{"formula": "CuAu-ordered Al₀.₅Ga₀.₅N", "sg": "P4̄m2, no. 115", "xc": "LDA", "lowest optical phonon at the zone centre (negative if imaginary) [cm⁻¹]": 258.3, "mean electronic relative permittivity": 5.076, "observed": "Al0.5Ga0.5N (alloy, P63mc): electronic permittivity 4.4 (film, in the basal plane, infrared ellipsometry)"}
{"formula": "HfZrTi2Se8", "sg": "P3m1", "case": "+1% biaxial strain in the (0001) plane", "xc": "r²SCAN+D3(BJ)", "lattice constant a [Å]": 3.700, "lattice constant c [Å]": 24.21, "density [g/cm³]": 5.770, "mean distance to the nearest neighbour [Å]": 2.623, "shortest distance from Ti to its first shell of neighbours [Å]": 2.584, "longest distance from Ti to its first shell of neighbours [Å]": 2.584}
{"formula": "CdZnO2", "sg": "Cm", "case": "-1.5% biaxial strain in the (001) plane", "xc": "MACE-MPA-0 (machine-learned potential)", "energy relative to the unstrained cell [meV/atom]": 2.403, "mean in-plane stress, positive in tension [GPa]": -1.783}
{"formula": "trigonal ZrSiC₂", "sg": "P3m1, no. 156", "xc": "revPBE", "remark": "doubtful", "mean electron effective mass [electron masses]": 0.57}
{"formula": "hexagonal ordered Hg₀.₅Zn₀.₅Te", "sg": "P6₃mc, no. 186", "xc": "Stillinger-Weber (force field)", "shear modulus (Hill average) [GPa]": 17.08, "Young's modulus (Hill average) [GPa]": 45.82, "elastic constant C11 [GPa]": 77.63, "elastic constant C12 [GPa]": 38.71, "elastic constant C13 [GPa]": 32.90, "elastic constant C33 [GPa]": 69.34}
{"formula": "Be2Zn2STe3", "sg": "Cm", "case": "+3% biaxial strain in the (001) plane, other dimensions held", "xc": "PBEsol", "energy relative to the unstrained cell [meV/atom]": 16.26, "mean in-plane stress, positive in tension [GPa]": 3.692}
{"formula": "hexagonal Na₂Pt", "sg": "P6₃/mmc, no. 194", "case": "biaxially strained by +1.5% in the (101̄0) plane", "xc": "LDA", "remark": "without LO-TO splitting", "highest zone-center phonon frequency [cm⁻¹]": 234}
{"formula": "monoclinic LuSbAs", "sg": "C2, no. 5", "case": "+3% strain along the [010] axis, no transverse cell relaxation", "xc": "RPBE", "density of states within about 0.4 eV of the Fermi level [states/eV per atom]": 0.298}